Within r²SCAN+rVV10, Ca3As2P in P-62m is found to have a max. principal κ_L (300 K, BTE, r2SCAN) of 5.29 W/m-K. Measurements on MnRhAs (P-62m) find a volume of 15.02 Å³/atom (diffraction). Within DFT-r2SCAN, MnRhAs in P-62m is found to have a volume of 15.0 Å3/atom.